LaYCu<sub>2</sub>Sb<sub>4</sub> (P4mm), ε<sub>biax</sub> = +1.2% in the (110) plane by PBEsol → DOS near E<sub>F</sub> (about ±0.2 eV) 0.307 states/eV per atom, mean biaxial stress (tension positive) 1.812 GPa
C40 TaSi2 (P6222) by r2SCAN+rVV10 → B<sub>0</sub> 199 GPa; vs measured: bulk modulus 192.5 GPa (295 K, resonant ultrasound spectroscopy)
Mg<sub>2</sub>ZnO<sub>3</sub> (P-3m1), under uniaxial strain of -2.4% in the [0001] direction by SevenNet-l3i5+D3(BJ) (machine-learned potential) → cell volume per atom 9 A^3/atom
wurtzite MgO (P6<sub>3</sub>mc) by PBE → cell volume per atom 12 A^3/atom; vs measured: MgO (Fm-3m): volume 9.35 Å³/atom (300 K, diffraction)
HoCr2Fe4As6 (Cmcm) by PBE → a 8.058 angstrom, b lattice parameter 18.12 angstrom, lattice constant c 5.276 angstrom
MoSe2, sheet by r2SCAN+rVV10 → EA 3.8 eV
low quartz (SiO<sub>2</sub>), ε<sub>biax</sub> = -1% in the (0001) plane by PBEsol → cell volume per atom 13 A^3/atom; vs measured: unstrained SiO2 (P3121): volume 12.58 Å³/atom (diffraction)
ScGa<sub>2</sub>AlN<sub>4</sub> (P3m1), pressure: 16 GPa by LDA → calculated band-gap energy 2.8 eV
Hf2ZrSe6 (P-3m1), -2.4% biaxial strain in the (0001) plane by PBE+D3(BJ) → lattice strain perpendicular to the (0001) planes 0.928 %
Te (Pm-3m), initial space group R-3m by rVV10 → calculated density 6.257 g/cm³, average distance from each atom to its closest neighbor 3.235 angstrom, a 3.235 angstrom, minimum distance from Te to any other atom 3.235 angstrom; vs measured: Te (rhombic (as listed), metallic): density 6.25 g/cm³
BaCdAs<sub>2</sub>O<sub>7</sub> (P-1), ε<sub>biax</sub> = +3% in the (001) plane by PBEsol → calculated band-gap energy 2.5 eV
Zn<sub>2</sub>Ga<sub>2</sub>O<sub>5</sub> (P6<sub>3</sub>/mmc) by LDA → electron effective mass m* 0.20 m₀